compound; symmetry; case; theory; remark; result; experimental value
CdMgS₂; P3m1, trigonal; [0001] axis strained uniaxially by +3%; RPBE; -; V/N 26.0 A^3/atom; -
α-Ta2C; P-3m1; -; r²SCAN; -; "lowest zone-center optical phonon frequency (negative if imaginary) 123.2 cm⁻¹; phonon contribution to the basal-plane electrical resistivity at 300 K 15.26 μΩ cm; phonon resistivity ρ_ph parallel to c at T = 300 K 12.04 μΩ cm; electron-phonon coupling parameter 0.195; electronic mean free path ℓ at 300 K 17.70 nm"; resistivity 49 μΩ cm (293 K)
1T-PdTe₂; -; under biaxial strain of +1.2% in the (0001) plane; RPBE; -; "electronic density of states near the Fermi level (within about 0.2 eV) 0.494 states/eV per atom; ⟨v_F⟩ 6.060 10⁵ m/s; ΔE vs. the undeformed cell 2.260 meV/atom; average in-plane stress (tensile positive) 1.228 GPa"; -
rock-salt SnTe; Fm3̄m, cubic; pressure: 6 GPa; PBE; -; computed energy gap 0.00 eV; SnTe (Fm-3m) at ambient pressure: band gap 0.18 eV
cubic BAs; F-43m; +2.4% uniaxial strain along [001], other dimensions held; LDA; -; "ΔE vs. the undeformed cell 6.702 meV/atom; axial stress under uniaxial loading (tensile positive) 6.695 GPa"; -
B2 ILi; -; -; GW (G0W0@PBE); -; computed minimum vertical band gap 3.429 eV; ILi (rock salt, Fm-3m): band gap 6.1 eV (mostly low-temperature values)
ScSe₂Tl; I4/mcm, tetragonal; -; PBEsol; doubtful; "⟨ε_∞⟩ 9.965; directionally averaged long-wavelength refractive index 3.157"; -
AlTa; P4/mmm, tetragonal; -; LDA; -; V/N 16.0 A^3/atom; -
L10 AuCu; P4/mmm; -; PBEsol; -; "cell length a 2.780 angstrom; length of lattice vector c 3.667 angstrom; mass per unit volume 15.26 g/cm³; average nearest-neighbor distance 2.688 angstrom"; "a = 2.8, c = 3.67 Å (diffraction); AuCu (tetra-auricupride, P4/mmm): density 15.03 g/cm³"
CuSe2; Pa-3; -; PBEsol; without LO-TO splitting; maximum zone-center phonon frequency (no LO-TO splitting) 247 cm⁻¹; -
Ge2Si; I41/amd; +1% biaxial strain in the (001) plane; PET-OMAD-S (machine-learned potential); -; "ΔE vs. the undeformed cell 1.573 meV/atom; average in-plane stress (tensile positive) 1.154 GPa"; -
L12 Al₃Zr; -; -; PBEsol; doubtful; electron-phonon coupling parameter 0.374; -
HT-CoLiO₂; -; under biaxial strain of +0.75% in the (0001) plane; PBEsol; -; strain perpendicular to the (0001) plane -0.495 %; -
CuLiO₂; C2/m, monoclinic; -; PBEsol; -; "lowest zone-center optical phonon frequency (negative if imaginary) 156.4 cm⁻¹; average κ_L at 300 K 15.65 W m⁻¹ K⁻¹; average lattice thermal conductivity of the isotopically pure crystal at 300 K 15.87 W m⁻¹ K⁻¹"; -
Mo3Ag; Pm-3m; -; PBEsol; -; "cell length a 3.947 angstrom; mass per unit volume 10.69 g/cm³; average nearest-neighbor distance 2.791 angstrom"; -
GeMoSi; Fdd2, orthorhombic; -; SCAN; doubtful: it includes the strain energy of another functional's geometry; ΔE_f -0.18 eV per atom; -
OsSe2; P42/mnm; -; optB88-vdW; -; electronic density of states near the Fermi level (within about 0.2 eV) 0.380 states/eV per atom; -
AuCs; Pm3̄m, cubic; pressure: 1.5 GPa; PBEsol; -; "modulus of rigidity (Hill average) 9.64 GPa; Young's modulus (Voigt–Reuss–Hill average) 25.35 GPa; elastic stiffness c11 28.79 GPa; elastic stiffness c12 19.80 GPa; elastic stiffness c44 15.96 GPa"; -
GaInN₃Sc; P3m1, trigonal; under biaxial strain of +1.5% in the (0001) plane; PET-MAD-S 1.6+D3(BJ) (machine-learned potential); -; "ΔE vs. the undeformed cell 7.490 meV/atom; average in-plane stress (tensile positive) 7.123 GPa"; -
AgIr₂Ni; P4/mmm, tetragonal; fixed NiAgCu₂ cell; r²SCAN; doubtful; ⟨v_F⟩ 3.376 10⁵ m/s; -
3C-CSi; F4̄3m, cubic; [110] axis strained uniaxially by +0.8%; EDIP (force field); -; V/N 10.4 A^3/atom; unstrained CSi (F-43m): volume 10.35 Å³/atom (diffraction)
Co₂Si₂Zr; I4/mmm, tetragonal; -; rev-vdW-DF2; -; electronic density of states near the Fermi level (within about 0.2 eV) 0.509 states/eV per atom; -
BaCd; Pm3̄m, cubic; -; PET-OMAD-S (machine-learned potential); without LO-TO splitting; maximum zone-center phonon frequency (no LO-TO splitting) 89 cm⁻¹; -
AsGa; -; under biaxial strain of -4.5% in the (001) plane; PBE+D4; -; V/N 21.6 A^3/atom; unstrained AsGa (F-43m): volume 22.59 Å³/atom (diffraction)